titanium diselenide, two-dimensional crystal by LDA (remark: without LO-TO splitting) -> highest optical phonon frequency at Γ 312 cm⁻¹
trigonal ordered VGe0.5Sn0.5 (#156) by PET-OMat-S (machine-learned potential) (remark: without LO-TO splitting) -> highest optical phonon frequency at Γ 312 cm⁻¹
orthorhombic ordered Ga0.5Al0.5P0.75As0.25 (#38), +1.2% uniaxial strain along [010] by PBE (remark: without LO-TO splitting) -> highest optical phonon frequency at Γ 416 cm⁻¹
orthorhombic tridymite (silicon dioxide) (#20), +4.5% uniaxial strain along [010], other dimensions held by PBEsol (remark: without LO-TO splitting) -> highest optical phonon frequency at Γ 1226 cm⁻¹; vs observed: unstrained SiO2 (P42/mnm): highest zone-centre phonon = 966.2 cm⁻¹ (Raman)